Computed values

| formula | space group | theory | remark | result | measured |
|---|---|---|---|---|---|
| Rb3YBi2S6 | C2/m | r2SCAN+rVV10 | - | calculated direct band gap 2.39 eV; calculated energy gap including spin-orbit interaction 1.83 eV | - |
| monoclinic K<sub>3</sub>GaO<sub>3</sub> | C2/m | HSE06 hybrid DFT | - | calculated direct band gap 4.33 eV; calculated energy gap including spin-orbit interaction 4.33 eV | - |
| tetragonal Rb<sub>2</sub>YbI<sub>4</sub> | I4/mmm | r2SCAN+rVV10 | - | calculated direct band gap 0.99 eV; calculated energy gap including spin-orbit interaction 0.44 eV | - |
| rhombohedral AgInS<sub>2</sub> | R-3m | HSE06 hybrid DFT | - | calculated direct band gap 2.11 eV; calculated energy gap including spin-orbit interaction 1.94 eV | AgInS2 (chalcopyrite, I-42d): band gap 1.9 eV (298 K, low-temperature form); AgInS2 (I-42d): band gap 1.86 eV (300 K, polarized electroreflectance) |
| orthorhombic SrPb<sub>2</sub>Se<sub>3</sub> | Immm | r2SCAN+rVV10 | - | calculated direct band gap 1.69 eV; calculated energy gap including spin-orbit interaction 0.91 eV | - |
| Cs2Pm2ZrSe6 | C2/m | HSE06 hybrid DFT | 4f levels left out | calculated direct band gap 2.59 eV | - |
| BiCuNiS3 | P212121 | r2SCAN meta-GGA | - | calculated direct band gap 0.54 eV; calculated energy gap including spin-orbit interaction 0.40 eV | - |
| triclinic C<sub>2</sub>H<sub>18</sub>N<sub>8</sub>O<sub>8</sub>P<sub>2</sub> | P-1 | HSE06 hybrid DFT | - | calculated direct band gap 6.88 eV; calculated energy gap including spin-orbit interaction 6.73 eV | - |
| monoclinic YBiO<sub>2</sub>Se | P2<sub>1</sub>/m | HSE06 hybrid DFT | - | calculated direct band gap 3.32 eV; calculated energy gap including spin-orbit interaction 2.46 eV; calculated E<sub>g</sub>^dir (with SOC) 2.76 eV | - |
| monoclinic BaPt<sub>2</sub>As<sub>2</sub> | C2/m | HSE06 hybrid DFT | - | calculated direct band gap 0.53 eV; calculated energy gap including spin-orbit interaction 0.00 eV | - |
| orthorhombic Y<sub>3</sub>CoO<sub>6</sub> | Cmc2<sub>1</sub> | HSE06 hybrid DFT | - | calculated direct band gap 3.31 eV | - |
| rhombohedral Ag<sub>2</sub>HfTeO<sub>6</sub> | R3 | HSE06 hybrid DFT | - | calculated direct band gap 2.40 eV; calculated energy gap including spin-orbit interaction 2.31 eV; calculated E<sub>g</sub>^dir (with SOC) 2.35 eV | - |